- Lu2MoO6 (lutetium molybdenum oxide) in C2/c, monoclinic: HSEsol atomic volume 11.9 Å³/atom
- Ba1 Sb1 Te3 in P2_12_12_1, orthorhombic: hybrid DFT (HSE06) atomic volume 36.7 Å³/atom; vs expt.: volume 35.51 Å³/atom (diffraction)